With DFT-HSE06, we obtain for BaPd2O4 (P21/m) a computed lowest direct bandgap of 2.331 eV. With HISS, we obtain for La₆UO₁₂ (No. 148) a computed VBM–CBM gap of 4.54 eV. With PET-MAD-S 1.6 (machine-learned potential), we obtain for RhTi₄Al₅ (No. 123) a cell volume per atom of 15.6 Å³ per atom. Calculations on Sr3CaO (Pm-3m) with vdW-DF2 yield an electronic DOS in a window of about ±0.2 eV centered on the Fermi energy of 0.579 states/eV per atom, a Hill-averaged shear modulus G_H of 11.82 GPa, an E_Hill of 31.01 GPa, a C11 of 32.56 GPa, a C12 of 24.99 GPa and a C44 of 24.10 GPa. Calculations on Ta₂Ir₅Co (No. 38) with MS1 (remark: doubtful: it includes the strain energy of another functional's geometry) yield a formation enthalpy of -0.62 eV per atom. Calculations on Sr₂ZnF₆ (No. 139) with DFT-PBEsol yield a formation enthalpy of -3.30 eV per atom. With DFT-PBEsol, we obtain for MgLuCu₂ (No. 225) a bulk modulus B_0 of 83 GPa. With DFT-PBEsol, we obtain for Ca₂BiInS₅ (No. 36) a conduction-band effective mass of 0.27 m₀. Calculations on CeSn (No. 194) with PBEsol+SOC yield an electronic DOS in a window of about ±0.2 eV centered on the Fermi energy of 4.346 states/eV per atom and a ΔE relative to I41/amd of 325.8 meV/atom. Calculations on Cu3AgGa2Al2Te8 (C2) (+0.8% biaxial strain in the (001) plane) with PBEsol0 yield a computed VBM–CBM gap of 1.50 eV. With DD-r²SCANH, we obtain for HgGaBr₄ (No. 2) a computed lowest direct bandgap of 4.333 eV. With DFT-PBEsol, we obtain for MnCoPd₂ (No. 12) a cell volume per atom of 13.5 Å³ per atom. With DFT-r2SCAN, we obtain for TaMnCo₂ (No. 123) (uud spin arrangement) a largest atomic spin magnetic moment of 3.089 μB. With r²SCAN+D3(BJ), we obtain for C₁₄H₈S₆ (No. 14) (at a pressure of 4 GPa) a unit-cell parameter a of 7.174 Å, a cell length b of 5.641 Å, a unit-cell parameter c of 30.32 Å, a D_calc of 2.022 g/cc, an avg. NN distance r_NN of 1.275 Å and a shortest C nearest-neighbour distance of 1.072 Å. Experiment gives C14H8S6 (P21/c) a = 7.829 Å (single crystal, 298.1 K, single-crystal X-ray diffraction, on the paper's own axes). With PET-OMat-S (machine-learned potential), we obtain for CsPCl₆ (No. 216) a bulk modulus B_0 of 5 GPa. With DFT-r2SCAN, we obtain for chalcopyrite magnesium germanium phosphide (+2% equibiaxial strain in (001)) a strong-absorption edge at α = 10 × 10⁴ cm⁻¹ of 2.487 eV, a spectral reflectance at 589 nm of 31.26 %, an index of refraction n for 589 nm light of 3.536, an absorption index k at 589 nm of 0.010, an index of refraction n for 193 nm light of 1.712 and an absorption index k at 193 nm of 2.477. With DFT-PBEsol, we obtain for In₂Al₃As₃Sb₂ (No. 44) (+1.5% biaxial strain in (001), no Poisson relaxation) a computed VBM–CBM gap of 0.23 eV. Calculations on Cu₃AuZn (No. 15) with DFT-HSE06 yield a formation enthalpy of -0.11 eV per atom. Calculations on In₅AlAs₄Sb₂ (No. 25) (strained +5.4% in shear between [010] and [100]) with TM yield an energy difference ΔE with respect to the unstrained lattice of 4.185 meV/atom and a shear stress τ of 0.847 GPa. Calculations on GdCoGe₃ (No. 107) (in the unit cell of LaCoGe₃) with DFT-HSE06 yield a magnetic moment of 1.38 Bohr magnetons per atom. With PET-OMat-S (machine-learned potential), we obtain for Hf₃PdCoCuAl₃ (No. 174) a Hill-averaged shear modulus G_H of 67.27 GPa, an E_Hill of 172.8 GPa, a C11 of 217.8 GPa, a C12 of 71.86 GPa, a C13 of 113.4 GPa and a C33 of 166.7 GPa. Calculations on MgLa₂C₂ (No. 139) with OFR2 yield a cell volume per atom of 20.9 Å³ per atom. With PET-OMat-S (machine-learned potential), we obtain for Sc₃As₂Se (No. 194) (uniaxial [0001] strain of -1.5%) a cell volume per atom of 20.7 Å³ per atom. Calculations on Au₂Cu₃ (No. 12) with PET-OMAD-S (machine-learned potential) (remark: without LO-TO splitting) yield a highest phonon wavenumber at q = 0 (without LO–TO splitting) of 194 1/cm.